AgBC4N4 [P-43m], Sc substituting for Ag, 1 in 4 by M06-SX => calculated width of the largest electronic gap close to EF 4.942 eV, calculated electronic gap between occupied and empty levels 1.058 eV, total spin moment ms of the cell 2 μ_B, highest spin magnetic moment among all atomic sites 0.834 μ_B
N12P6SZn4 [I-43m], As at the P position (As_P), 1-in-12 replacement by DFT-HSE06 => calculated width of the largest electronic gap close to EF 5.662 eV, calculated electronic gap between occupied and empty levels 5.662 eV
AgBr6Ca2Na [R3], In at the Ca position (In_Ca) (site 1 of 2), 1-in-6 replacement by DD-PBE0 => calculated width of the largest electronic gap close to EF 1.999 eV, calculated electronic gap between occupied and empty levels 1.848 eV, total spin moment ms of the cell 1 μ_B, highest spin magnetic moment among all atomic sites 0.427 μ_B
scheelite-type calcium molybdenum oxide, Zr at the Ca position (Zr_Ca), 1-in-4 replacement by DD-PBE0 => calculated width of the largest electronic gap close to EF 2.675 eV, calculated electronic gap between occupied and empty levels 2.040 eV, total spin moment ms of the cell 2 μ_B [measured: undoped CaMoO4 (tetragonal scheelite, I41/a): band gap = 4.5 eV (single crystal, optical absorption)]
Ba3HfSn2O9 [P-3m1] by B1WC => calculated width of the largest electronic gap close to EF 4.064 eV, calculated electronic gap between occupied and empty levels 4.064 eV
KLiCd3O4 [Cm], Hg substituting for Cd (site 2 of 3), 16.7% Hg by HLE16 => calculated width of the largest electronic gap close to EF 1.910 eV, calculated electronic gap between occupied and empty levels 1.910 eV
As2CsMg4P [P4/mmm], neutral Cs self-interstitial (Cs_i), 32-site supercell by DFT-HSE06 => calculated width of the largest electronic gap close to EF 1.406 eV, calculated electronic gap between occupied and empty levels 0.000 eV
In2Te3 [I41md], Ga substituting for In, 1 in 12 by DFT-HSE06 => calculated width of the largest electronic gap close to EF 2.023 eV, calculated electronic gap between occupied and empty levels 2.023 eV [measured: undoped In2Te3 (α, F-43m): band gap = 1.1 eV (298 K)]
CdMgSe4Zn2 [I-42m] by rev-vdW-DF2 => calculated width of the largest electronic gap close to EF 1.239 eV, calculated electronic gap between occupied and empty levels 1.239 eV
MgPb3Se2Te2 [R3m], neutral Pb vacancy (V_Pb) (site 2 of 3), 32-site supercell by DFT-PBEsol => calculated width of the largest electronic gap close to EF 0.593 eV, calculated electronic gap between occupied and empty levels 0.000 eV
Sc2MnTeO8 [Cmmm], V substituting for Te, 1 in 4 by DFT-r2SCAN => calculated width of the largest electronic gap close to EF 1.099 eV, calculated electronic gap between occupied and empty levels 0.000 eV
MgS4Se2Zn5 [P3m1], Cl at the Se position (Cl_Se) (next to 3 Mg and 1 Zn), 1-in-6 replacement by DFT-PBEsol => calculated width of the largest electronic gap close to EF 1.267 eV, calculated electronic gap between occupied and empty levels 0.000 eV
As3Ga4Sb [P1] by r²SCAN50 => calculated width of the largest electronic gap close to EF 2.883 eV, calculated electronic gap between occupied and empty levels 2.883 eV [measured: GaAs0.75Sb0.25 (alloy, F-43m): band gap = 1.08 eV (film, 300 K, photoemission)]
AcGaF6 [R-3m], neutral O interstitial, 24-atom cell by revPBE0 => calculated width of the largest electronic gap close to EF 5.444 eV, calculated electronic gap between occupied and empty levels 5.444 eV, total spin moment ms of the cell 2 μ_B, highest spin magnetic moment among all atomic sites 1.639 μ_B
Al8NP7 [P-4m2] by r²SCAN-L => calculated width of the largest electronic gap close to EF 1.185 eV, calculated electronic gap between occupied and empty levels 1.185 eV
cubic Y2O3 [Ia-3], Na substituting for Y (site 1 of 2), 1 in 16 by DFT-HSE06 => calculated width of the largest electronic gap close to EF 4.996 eV, calculated electronic gap between occupied and empty levels 0.000 eV, total spin moment ms of the cell 2 μ_B, highest spin magnetic moment among all atomic sites 0.227 μ_B [measured: undoped Y2O3 (cubic, Ia-3): band gap = 5.6 eV]
Al3Ga4N8Sc [Cm], neutral Ga-on-Al antisite defect (Ga_Al) (site 2 of 3), 32-site supercell by DD-r²SCANH+SOC => calculated width of the largest electronic gap close to EF 4.455 eV, calculated electronic gap between occupied and empty levels 4.455 eV
Al2Ga4N5P [Cm], neutral N vacancy (V_N) (site 3 of 5), 36-site supercell by r²SCAN0 => calculated width of the largest electronic gap close to EF 1.570 eV, calculated electronic gap between occupied and empty levels 1.570 eV, total spin moment ms of the cell 0.994 μ_B, highest spin magnetic moment among all atomic sites 0.106 μ_B
InGa2As3 [P31m] by r²SCAN+D3(BJ)-ATM => calculated width of the largest electronic gap close to EF 0.434 eV, calculated electronic gap between occupied and empty levels 0.434 eV
OSb2Sr2Zn2 [P63/mmc], neutral O vacancy (V_O), 42-site supercell by HISS => calculated width of the largest electronic gap close to EF 1.395 eV, calculated electronic gap between occupied and empty levels 1.395 eV
Cu2Rb2S4Ti [P42/mcm] by evGW@r²SCAN => calculated width of the largest electronic gap close to EF 3.363 eV, calculated electronic gap between occupied and empty levels 3.363 eV [measured: band gap = 2.19 eV (optical absorption)]
BiO6ScZn2 [R3], neutral Sc-on-Zn antisite defect (Sc_Zn) (site 1 of 2), 40-site supercell by r²SCAN50 (remark: doubtful) => calculated width of the largest electronic gap close to EF 3.805 eV
hafnium germanate [C2/c], N at the O position (N_O), 1-in-16 replacement by mBJ (remark: doubtful) => calculated width of the largest electronic gap close to EF 3.791 eV
CdSeTeZn [Pm] by DFT-HSE06 => calculated width of the largest electronic gap close to EF 1.570 eV, calculated electronic gap between occupied and empty levels 1.570 eV